Simulation summary

With r2SCAN meta-GGA, we obtain for lead sulfide (Pb6S5) [C2/m, no. 12] an atomic volume of 27.8 Å³/atom. Calculations on zirconium palladium silicide (Zr3PdSi3) [C2/m, no. 12] with N12 yield a DOS within ~0.4 eV of EF of 0.465 states/eV per atom. Calculations on Ta7Pt6 intermetallic [R-3m, no. 166] with r2SCAN meta-GGA yield a computed bandgap of 0.00 eV. Calculations on Co2Al [P63/mmc] with r2SCAN meta-GGA yield a D_calc of 6.852 g/cc, a mean nearest-neighbour distance of 2.382 Å, an a-axis lattice constant of 4.078 Å, a c of 4.875 Å and a Co-site bond distance averaged over the first neighbor shell of 2.581 Å. Calculations on U3O8 [P-62m] (started as P-62m) with HSE12s yield a maximum spin magnetic moment on a single atom of 0.602 Bohr magnetons. With r2SCAN meta-GGA, we obtain for L21 Cu2MnSn (parallel (FM) spin order) an atomic volume of 14.9 Å³/atom. When Cu2MnSn (Fm-3m) is measured, the volume is 14.72 Å³/atom (diffraction). Calculations on tantalum niobium vanadium nitride (TaNbVN3) [P3m1, no. 156] (biaxially strained by +1.5% in the (0001) plane) with WC yield a DOS within ~0.2 eV of EF of 0.152 states/eV per atom, an energy difference ΔE with respect to the unstrained lattice of 10.17 meV atom⁻¹ and an average in-plane normal stress (+ tensile, − compressive) of 10.86 GPa. Calculations on lead rhodium oxide (PbRhO3) [P6_3/mmc, no. 194] with DFT (PBEsol) yield a DOS within ~0.2 eV of EF of 0.554 states/eV per atom. Calculations on AlCV2 MAX phase with r2SCAN meta-GGA yield an atomic volume of 11.8 Å³/atom. Calculations on mercury magnesium zinc sulfide (Hg2MgZn3S6) [Pm, no. 6] with vdW-DF-C09 yield a conduction-band effective mass of 0.12 m0. With r2SCAN meta-GGA, we obtain for ordered CoSi0.5Ge0.5 [P2_1, no. 4] a mean distance between the cobalt site and the 13 closest atoms of 2.564 Å. Calculations on La3FeSn intermetallic [P4mm, no. 99] with M06-SX yield a DOS within ~0.2 eV of EF of 0.313 states/eV per atom. Calculations on RbAuS2 [Cmcm] with HSE06 hybrid DFT yield a conduction-band effective mass of 0.57 m0. With DFT (PBEsol), we obtain for rhenium gallium carbide (Re2GaC) [P6_3/mmc, no. 194] a formation energy of 0.29 eV per atom. Calculations on thoreaulite (O6SnTa2) (at p = 20 GPa) with r2SCAN meta-GGA yield a computed smallest direct gap of 1.674 eV. Calculations on Ta5Al [C2/m] (at 3 GPa) with DFT (PBEsol) yield an atomic volume of 17.2 Å³/atom. Calculations on cobalt rhodium vanadium sulfide (Co4RhVS8) [R3m, no. 160] with HSE06 hybrid DFT (remark: doubtful: it includes the strain energy of another functional's geometry) yield a formation energy of -0.43 eV per atom. With r2SCAN meta-GGA, we obtain for cesium selenide (CsSe3) [P-1, no. 2] (+1.6% [001] uniaxial strain) an atomic volume of 36.5 Å³/atom. Calculations on CaOsF6 [R-3m] with HSE06 hybrid DFT yield a total magnetic moment per atom of 0.25 Bohr magnetons per atom. With r2SCAN meta-GGA, we obtain for CdSnAs2 [Ama2] (-0.75% biaxial strain in the (001) plane) a maximum distance from Sn to its first-shell neighbors of 2.719 Å and a strain along the (001) plane normal of 0.928 %. With r2SCAN meta-GGA, we obtain for Ti5Ta intermetallic [Amm2, no. 38] a formation energy of 0.06 eV per atom. With r2SCAN meta-GGA, we obtain for RhCo7 intermetallic [Fm-3m, no. 225] (biaxially strained by +1.5% in the (001) plane) a DOS within ~0.2 eV of EF of 0.722 states/eV per atom, a spin polarisation in the vicinity of the Fermi level of -62.69 % and a maximum spin magnetic moment on a single atom of 2.000 Bohr magnetons. With SevenNet-l3i5+D3(BJ) (machine-learned potential), we obtain for CIN [Pmmn, no. 59] (remark: doubtful: it relaxed to a cell whose proportions differ from the given one's by over 8%) a bulk elastic modulus of 23 GPa. Calculations on Rb2CaMgBi2 intermetallic [P-4m2, no. 115] with HSE06 hybrid DFT yield a bulk elastic modulus of 18 GPa.